{"formula": "LuNiGa5", "sg": "P4/mmm, no. 123", "case": "(001) in-plane biaxial strain of +3%", "xc": "HSE", "DOS within ~0.2 eV of EF [states/eV per atom]": 0.338, "energy relative to the unstrained structure [meV per atom]": 16.28, "average of the two in-plane principal stresses (tension taken as positive) [GPa]": 4.812}
{"formula": "Fe3Ge", "sg": "Fm-3m", "case": "+0.5% uniaxial strain along [111]", "xc": "MS2", "DOS within ~0.2 eV of EF [states/eV per atom]": 0.856, "mean carrier speed at the Fermi energy [10⁵ m/s]": 3.222, "spin polarisation of the electronic states near the Fermi level [%]": -30.18, "highest spin magnetic moment among all atomic sites [Bohr magnetons]": 2.413, "energy relative to the unstrained structure [meV per atom]": 0.651, "uniaxial stress (tension positive) [GPa]": 0.602, "experiment": "unstrained Fe3Ge (Pm-3m): ordered moment = 2.2 μB (for Fe, magnetization and Mossbauer spectroscopy)"}